{"formula": "Ag3AsS2Te2", "sg": "C2, no. 5", "xc": "DFT-LDA", "computed bandgap [eV]": 0.25}
{"formula": "Cd4SnTe5", "sg": "Imm2", "xc": "r²SCAN+D3(BJ)", "computed bandgap [eV]": 1.40}
{"formula": "Sc3Zn2Al", "sg": "P-3m1, no. 164", "xc": "HSE06 hybrid DFT", "computed bandgap [eV]": 0.00}
{"formula": "AgLi2LaP2", "sg": "P-3m1, no. 164", "case": "ε_[0001] = +1.5%, uniaxial", "xc": "evGW0@r²SCAN", "computed bandgap [eV]": 0.63}
{"formula": "SbTeS2", "sg": "P1, no. 1", "case": "lattice fixed to that of AsTeS2", "xc": "evGW@r²SCAN", "computed bandgap [eV]": 1.19}
{"formula": "rhombohedral bismuth ferrite", "sg": "R3c, no. 161", "case": "biaxial ε∥ = +1%, (10-10) plane", "xc": "HSE06 hybrid DFT", "computed bandgap [eV]": 3.56}
{"formula": "Cu2ZnSiSeSTe2", "sg": "Cm, no. 8", "xc": "HSE06 hybrid DFT", "computed bandgap [eV]": 1.05}
{"formula": "Be5Pt", "sg": "F-43m, no. 216", "xc": "rSCAN", "computed bandgap [eV]": 0.21}
{"formula": "bcc vanadium", "xc": "vdW-DF3-opt2", "computed bandgap [eV]": 0.00, "lab value": "band gap 0 eV (a metal, no gap)"}
{"formula": "Mg8SeSTe6", "sg": "Pm", "case": "+2% uniaxial strain along [010]", "xc": "HSE06 hybrid DFT", "computed bandgap [eV]": 3.25}
{"formula": "LiSiNO", "sg": "R3m, no. 160", "xc": "DFT-LDA", "computed bandgap [eV]": 3.99}
{"formula": "Cu2CdSiSeTe3", "sg": "Cm, no. 8", "xc": "HSE06 hybrid DFT", "computed bandgap [eV]": 1.26}